Simulation summary

We ran r²SCAN+U on Cs2NaPuBr6 (Fm-3m) and found that its nearest neighbours (Pu–Br) is 2.86 Å, its nearest neighbours (Na–Br) is 2.88 Å and its nearest neighbours (Cs–Br) is 4.06 Å.

When Hf₂InB (R3̄m, no. 166) is calculated with r²SCAN, the colour CIELAB (L*) is 74, the colour CIELAB (a*) is -2, the colour CIELAB (b*) is 0.00 and the colour CIELAB (C*) is 2.

We ran r²SCAN+rVV10 on CsKAgBr₄ (Cmcm, no. 63) and found that its formation energy is -1.29 eV/atom.

When C₂H₆N₈O₃ (P1̄, no. 2) is calculated with r²SCAN+rVV10, the nearest neighbours (H–N) is 1.01 Å, the nearest neighbours (O–N) is 1.22 Å, the nearest neighbours (N–N) is 1.32 Å and the nearest neighbours (C–N) is 1.33 Å.

We ran r²SCAN+rVV10 on LaYAg₂Sb₄ (P4mm, no. 99) and found that its field gradient Vzz (Ag) is 0.54 ×10²¹ V/m² and its field gradient's asymmetry (Ag) is 0.04.

We ran r²SCAN on SrBi₃Ru₄O₁₄ (C2, no. 5) and found that its states at the Fermi level is 0.21 per eV per atom.

Experiment gives Ba3GeO (Pnma) an optical gap of 0.58 eV (at an unstated temperature, by diffuse reflectance, on a polycrystal). We ran HSE on Ba3GeO (Pnma) and found that its computed least direct gap is 0.59 eV and its computed band gap with spin-orbit coupling is 0.59 eV.

We ran r²SCAN+rVV10 on Na₂AuBi (Cmcm, no. 63) and found that its energy above hull is 0.0 meV/atom, its cohesive energy is 2.57 eV/atom, its density is 7.21 g/cm³ and its formation energy with spin-orbit coupling is -0.396 eV/atom.